DFT results

- RbLiBr2 (space group Immm), (100) surface, 6.4 Å film: vdW-DF3-opt2 ionization energy 5.88 eV
- TbIr2B2 (space group Fddd, no. 70): PET-OMat-S (machine-learned potential) average volume per atom 14.8 Å³ per atom
- tetragonal MgFe$_{4}$Rh$_{5}$ (space group P4/mmm): GGA-PBEsol magnetic moment 1.73 Bohr magnetons per atom
- In2Te, (100) film, about 9 Å thick, with Au for the outermost In: GGA-PBEsol vacuum work function 4.91 eV
- trigonal Hf$_{2}$VC$_{3}$ (space group P-3m1): MS-PBEl DOS within ~0.4 eV of E$_{F}$ 0.317 states/eV per atom
- Ge11Si5 (space group Cm): BEEF-vdW calculated largest eigenvalue gap in the neighborhood of the Fermi level 0.546 eV, calculated energy of the lowest unoccupied state relative to the highest occupied state 0.546 eV
- triclinic Rb$_{2}$AgPS$_{4}$ (space group P-1), (001) facet, 10.1 Å film: HSE06 hybrid DFT calculated E$_{g}$^dir 3.455 eV; vs experiment: bulk Rb2AgPS4 (P-1): band gap 2.6 eV (298 K, diffuse reflectance)
- VNi$_{5}$, (110)-oriented film, about 9 Å thick ({311} on the underlying cubic axes), with Co for the outermost Ni: r2SCAN meta-GGA (remark: doubtful) magnetic moment 0.34 Bohr magnetons per atom
- hexagonal MgLaAg (space group P-62m): GGA-PBEsol average volume per atom 25.1 Å³ per atom
- monoclinic Sr$_{2}$PdAg (space group P2$_{1}$/m), (010) facet, 4.6 Å film: HSE06 hybrid DFT (remark: doubtful) DOS within ~0.2 eV of E$_{F}$ 0.559 states/eV per atom
- cubic Ni$_{3}$In$_{7}$ (space group Im-3m), magnesium replacing indium (MgIn) (4-fold site), 1 in 28: SG4 DOS within ~0.4 eV of E$_{F}$ 0.327 states/eV per atom
- monoclinic KBPO$_{4}$F (space group Cc), neutral fluorine vacancy defect (VF), 48-atom cell, from the pure elements: GGA-PBEsol (remark: doubtful: the cell isn't fully relaxed) formation enthalpy 6.39 eV
- orthorhombic TiTaW$_{2}$Co$_{12}$ (space group Amm2), hafnium replacing tungsten (HfW) (site 1 of 2), 1 in 4: r2SCAN+SOC DOS within ~0.4 eV of E$_{F}$ 0.816 states/eV per atom
- rhombohedral Y$_{4}$Pd$_{2}$Ag (space group R-3m), cobalt replacing palladium (CoPd), 1 in 8: r2SCAN meta-GGA substitutional energy 1.74 eV
- monoclinic BaAu$_{2}$Al$_{3}$ (space group C2/m): MS0 (remark: doubtful: it includes the strain energy of another functional's geometry) formation enthalpy -0.65 eV per atom
- Hf5Se9Te (space group P3m1), Br substituting for Se (site 1 of 9), 1 in 27: r2SCAN meta-GGA DOS within ~0.4 eV of E$_{F}$ 0.213 states/eV per atom